DFT results

| Crystal | Space group | Case | experimental value | Method | Calculated widest gap near the Fermi level [eV] | Calculated gap between filled and empty levels [eV] |
|---|---|---|---|---|---|---|
| AlSb | F-43m | Sn substituting for Sb, 1 in 16 | undoped AlSb (F-43m): band gap 1.6 eV | revTPSS | 1.074 | 0.000 |